DFT results

At the rVV10 level, rutile GeO2 (P42/mnm) shows a single-crystal elastic constant C33 of 469 GPa, a single-crystal elastic constant C44 of 124 GPa and a single-crystal elastic constant C66 of 222 GPa. In experiments on GeO2 (P42/mnm), the C33 is 599.4 GPa (rutile structure, 298 K), the C44 is 161.5 GPa (rutile structure, 298 K) and the C66 is 258.4 GPa (single crystal, ultrasonics). At the r²SCAN0 level, Na2SrGeS4 (R3c, #161) shows an average volume per atom of 23.2 Å³/atom. In experiments on it, the volume is 23.15 Å³/atom (296 K, diffraction). At the GGA-PBEsol level, LaOs4Sb12 (Im-3) shows a cell length a of 9.307 Å. When it is measured, a = 9.303 Å (filled skutterudite). At the LAK level, delta-erbium sesquisulfide (P2_1/m, #11) (remark: 4f levels left out) shows a calculated smallest direct band-gap energy E_g,dir of 2.17 eV. In experiments on Er2S3 (P21/m), the band gap is 2.58 eV (monoclinic, single crystal). According to optB88-vdW, TbB4 (terbium tetraboride) (P4/mbm, #127) has a cell length a of 7.112 Å and a cell parameter along the c axis of 4.033 Å. Experimentally, TbB4 (P4/mbm) has a = 7.119, c = 4.029 Å (tetragonal). At the rev-vdW-DF2 level, cubic spinel germanium(IV) nitride shows a ΔE_f of -0.06 eV per atom. Experiment gives Ge3N4 (phase not stated) a formation enthalpy of -15.7 kcal/mol (298 K). According to PBE+D3, tetragonal sodium thiophosphate (P-42_1c, #114) has a ΔE_f of -0.96 eV per atom. At the r²SCANh level, CaC2-type potassium dioxide shows a calculated smallest direct band-gap energy E_g,dir of 1.71 eV. According to vdW-DF-cx, cubic Laves phase LuAl2 (Fd-3m) has a cell length a of 7.690 Å. Experiment gives it a = 7.744 Å (powder XRD). According to r²SCAN with independent particles and HSE06's gap, at long wavelengths, alpha-dibismuth trimolybdenum dodecaoxide (based on the r2SCAN crystal structure) has a refractive index (RI) of 2.30 and a birefringence of 0.115. According to r2SCAN meta-GGA, YAl2 (yttrium dialuminide) (Fd-3m, #227) has an average volume per atom of 20.2 Å³/atom. According to revPBE+D3, fergusonite lanthanum niobate (remark: of the electrons alone, at long wavelengths) has a refractive index (RI) of 2.15 and a birefringence of 0.0523. In experiments on it, the refractive index is 2.105 (at 589 nm, middle principal value). According to DD-RSH-CAM with spin-orbit coupling, antimonselite (antimony triselenide) (geometry from r2SCAN plus rVV10 nonlocal correlation) has a calculated smallest direct band-gap energy E_g,dir of 1.28 eV. In experiments on it, the smallest direct gap is 1.17 eV (orthorhombic, 298 K). At the r²SCAN0 level, spinel CdSc2S4 (based on the r2SCAN crystal structure) shows a calculated band gap E_g of 2.93 eV. In the lab, it shows a band gap of 2.3 eV (spinel). At the LAK level, ZnAl2O4 spinel (Fd-3m) shows a ΔE_f of -2.90 eV per atom. In the lab, it shows a formation enthalpy of -2071 kJ/mol (298 K). At the HSE06 hybrid DFT level, yttrium gallium garnet (Y3Ga5O12) shows a calculated smallest direct band-gap energy E_g,dir of 5.36 eV. In experiments on it, the band gap is 6.6 eV (garnet, 298 K). At the OFR2 level, C14 zirconium dialuminide (P6_3/mmc, #194) shows a ΔE_f of -0.58 eV per atom. Experiment gives it a formation enthalpy of -162 kJ/mol (Knudsen effusion). According to SCAN, Pr3Ga3Ge2O10S3 (P-62c, #190) has a ΔE_f of -2.34 eV per atom. At the rVV10 level, CsCuS6 (P-1, #2) shows a ΔE_f of -0.38 eV per atom. According to HSEsol, Sn2P2Se6 (tin selenohypodiphosphate) (P2_1/c, #14) has a calculated band gap E_g of 1.63 eV. Experiment gives Sn2P2Se6 (P21/c) a band gap of 1.73 eV (single crystal). At the LAK level, zinc-blende ZnSe (F-43m, #216) shows a single-crystal elastic constant C33 of 86.3 GPa, a single-crystal elastic constant C44 of 45.3 GPa and a single-crystal elastic constant C66 of 45.3 GPa. Measurements on it find a C44 of 40.6 GPa (zinc blende). According to r²SCAN+D3, inverse spinel NiFe2O4 (Imma) (remark: D3 may have made this false; the highest of several in any direction; with HSE06's ε∞) has a zone-center LO phonon frequency of 711 cm^-1. According to revPBE, hexagonal Laves phase LaOs2 has a net magnetization of 0.00 μ_B/atom. At the r²SCAN+D3 level, YAB (YAl3(BO3)4) (R32) shows a P-wave velocity of 9.39 km s⁻¹, a v_T of 4.95 km s⁻¹ and a θ_D of 784 K. Experiment gives YAl3(BO3)4 (R32) a Debye temperature of 820 K (calorimetric, approximate, from specific heat at 1.5-25 K).